Simulation summary

AgAu4Hf [C2/m]
functional: GGA-PBEsol
remark: without LO-TO splitting
highest zone-center phonon: 150 cm⁻¹

Zn7SeTe6 [R3m]
functional: Stillinger-Weber (force field)
remark: without LO-TO splitting
highest zone-center phonon: 303 cm⁻¹

In4GaP4As [Imm2], on the lattice of In4GaP4Sb
functional: PET-MAD-S 1.6 (machine-learned potential)
remark: without LO-TO splitting
highest zone-center phonon: 334 cm⁻¹

Sc2ZrPd3 [P4/mmm]
functional: MACE-MPA-0 (machine-learned potential)
remark: without LO-TO splitting
highest zone-center phonon: 197 cm⁻¹

chalcopyrite CuGaS2 [I-42d]
functional: r²SCAN
remark: without LO-TO splitting
highest zone-center phonon: 361 cm⁻¹
lab value: highest zone-centre phonon 372 cm⁻¹ (chalcopyrite, Raman spectroscopy)

GaY4As5 [Imm2]
functional: r²SCAN
remark: without LO-TO splitting
highest zone-center phonon: 231 cm⁻¹

InGd2 [P63/mmc]
functional: HSE
remark: without LO-TO splitting
highest zone-center phonon: 137 cm⁻¹

Pb3InO [Pm-3m]
functional: LDA+U
remark: without LO-TO splitting
highest zone-center phonon: 145 cm⁻¹

Ga3P2As [I-4m2], -3% biaxial strain in the (001) plane, other dimensions held
functional: PET-OMat-S (machine-learned potential)
remark: without LO-TO splitting
highest zone-center phonon: 380 cm⁻¹

ordered Sn0.25Si0.25Ge0.5 [Pmc21]
functional: MACE-MPA-0 (machine-learned potential)
remark: without LO-TO splitting
highest zone-center phonon: 301 cm⁻¹

SrBO3 [P1]
functional: r²SCAN
remark: without LO-TO splitting
highest zone-center phonon: 1439 cm⁻¹

K3NbSe4 [I-43m]
functional: GGA-PBEsol
remark: without LO-TO splitting
highest zone-center phonon: 304 cm⁻¹

MoLiCl6 [R-3]
functional: vdW-DF
remark: without LO-TO splitting
highest zone-center phonon: 339 cm⁻¹

Xe [Pm-3n]
functional: HSE06+D3
remark: without LO-TO splitting
highest zone-center phonon: 44 cm⁻¹

CuAgSi [F-43m]
functional: GGA-PBEsol
remark: without LO-TO splitting
highest zone-center phonon: 293 cm⁻¹

ZrS2Br2 [C2/m]
functional: DFT-LDA
remark: without LO-TO splitting
highest zone-center phonon: 534 cm⁻¹

6H-CdI2 [P3m1]
functional: rVV10
remark: without LO-TO splitting
highest zone-center phonon: 141 cm⁻¹

MgAs2O6 [P-31m]
functional: rev-vdW-DF2
remark: without LO-TO splitting
highest zone-center phonon: 712 cm⁻¹

AgLa2Si [Pmmm]
functional: GGA-PBEsol
remark: without LO-TO splitting
highest zone-center phonon: 239 cm⁻¹

HgMgAg2F6 [R-3]
functional: GGA-PBEsol
remark: without LO-TO splitting
highest zone-center phonon: 445 cm⁻¹

ordered Si0.5Ge0.5 [P63mc], +1% biaxial strain in the (10-10) plane
functional: PET-MAD-S 1.6 (machine-learned potential)
remark: without LO-TO splitting
highest zone-center phonon: 405 cm⁻¹
lab value: Si0.5Ge0.5 (diamond-type random alloy, Fd-3m): highest zone-centre phonon 490 cm⁻¹ (film, 300 K, Raman scattering)

InSc4GeC2 [P-6m2]
functional: SevenNet-l3i5 (machine-learned potential)
remark: without LO-TO splitting
highest zone-center phonon: 533 cm⁻¹

RuNaF6 [R-3]
functional: HISS
remark: doubtful: it relaxed to a cell whose proportions differ from the given one's by over 8%; without LO-TO splitting
highest zone-center phonon: 713 cm⁻¹

AuAsO4 [I-4]
functional: PET-MAD-S 1.6 (machine-learned potential)
remark: without LO-TO splitting
highest zone-center phonon: 814 cm⁻¹